First-principles data

When MgCd2Zn3Te6 in Cm, no. 8 is calculated with r2SCAN meta-GGA, the calculated minimum vertical band gap is 1.454 eV.

We ran LDA+SOC on HgF in I4/mmm, no. 139 (4 GPa) and found that its frequency of the lowest Γ-point optical mode (negative values denote imaginary frequencies) is 45.90 cm-1.

When TiGe3C4 in R3m, no. 160 is calculated with GFN1-xTB (tight binding) (remark: without LO-TO splitting), the highest-frequency Γ mode without LO–TO splitting is 738 cm-1.

When CuSO4 in I-4, no. 82 is calculated with HSE06 hybrid DFT (remark: doubtful: the cells may be in different spin or electronic states, so their differences needn't come from the stated change), the calculated band gap is 3.74 eV.

We ran DFT (PBEsol) on RbLiSe in P4/nmm and found that its crystallographic density Dx is 3.679 g/cc, its average nearest-neighbor distance ⟨dNN⟩ is 2.899 Å, its lattice parameter a is 4.562 Å, its cell length c is 7.435 Å and its average Rb-site bond length (9 nearest neighbors) is 3.432 Å.

When In5AsSb4 in R3m is calculated with PET-OMAD-S (machine-learned potential), the bulk modulus K is 43 GPa.

When AgI in P-3m1, no. 164 is calculated with HSE06+D3, the calculated minimum vertical band gap is 2.647 eV. In experiments on AgI (P63mc), the band gap is 2.8 eV.

When Ga2AlAsSb2 in P3m1, no. 156 (uniaxial strain ε = +0.75% along [0001]) is calculated with BEEF-vdW, the average DOS within approximately ±0.2 eV of the Fermi level is 0.043 states/eV per atom, the strain energy Es is 0.419 meV atom⁻¹ and the uniaxial normal stress (compression negative) is 0.690 GPa.